Computed values

| Compound | Symmetry | System | Theory | Remark | Result | lab value |
|---|---|---|---|---|---|---|
| rock-salt potassium chloride | No. 225 | (110)-oriented surface, 11.0 Å film | HSE06@PBE | - | computed minimum direct energy gap 5.593 eV | bulk KCl (Fm-3m): band gap = 8.7 eV |
| Cu$_{2}$NF | No. 115 | - | r²SCAN | - | density of states N(E) averaged over approximately E$_{F}$ ± 0.4 eV 0.341 states/eV per atom | - |
| monoclinic GaAlO3 | C2/m | - | GGA-PBE | - | computed band-gap energy 3.29 eV | GaAlO3 (alloy, R-3c): band gap = 6.45 eV (film, XPS energy-loss onset) |
| Li$_{3}$TlTe$_{3}$ (lithium thallium telluride) | No. 221 | - | MACE-MPA-0 (machine-learned potential) | - | G$_{Hill}$ 10.45 GPa; Hill Young's modulus E$_{H}$ 28.02 GPa; single-crystal elastic constant C11 51.10 GPa; single-crystal elastic constant C12 18.53 GPa; single-crystal elastic constant C44 7.70 GPa | - |
| stishovite (silica) | No. 136 | (110)-oriented surface, 6.0 Å film | PBE+D3 | - | valence band maximum below the vacuum level 8.14 eV | SiO2 (amorphous): ionisation energy = 9.4 eV |
| monoclinic hafnium oxide | No. 14 | (010)-oriented surface, 10.3 Å film | HSE06@PBE | - | valence band maximum below the vacuum level 4.81 eV | - |
| TaNb3AsP3 | Cm | - | PET-OMat-S (machine-learned potential) | - | formation energy from the elements -0.88 eV/atom | - |
| ordered Mg$_{0.2}$Zn$_{0.8}$S$_{0.8}$Se$_{0.2}$ | No. 160 | - | PET-MAD-S 1.6 (machine-learned potential) | without LO-TO splitting | top zone-centre optical mode 394 cm-1 | - |
| ordered Sr$_{0.25}$Ca$_{0.75}$O | No. 12 | (010)-oriented surface, 5.2 Å film | HSE06@PBE | - | valence band maximum below the vacuum level 4.37 eV | - |
| cubic gallium nitride | - | substitutional arsenic impurity at the nitrogen site (AsN), 1 in 27 | PET-OMat-S (machine-learned potential) | - | ΔE$_{sub}$ 3.26 eV | - |
| GaAl$_{2}$N$_{3}$ (gallium aluminum nitride) | No. 3 | substitutional carbon impurity at the nitrogen site (CN) (next to 2 Al and 2 Ga), 1 in 12 | LDA | - | computed maximum gap around the Fermi energy 2.591 eV; computed energy separation between the highest filled and lowest empty states 0.000 eV | GaAl2N3 (alloy, P63mc): band gap = 4.87 eV (film, optical transmittance and reflectance) |
| manganese telluride (MnTe) | No. 194 | substitutional iodine impurity at the tellurium site (ITe), 1 in 16 | LDA | - | density of states N(E) averaged over approximately E$_{F}$ ± 0.4 eV 1.158 states/eV per atom; spin polarization near the Fermi level -32.94 % | - |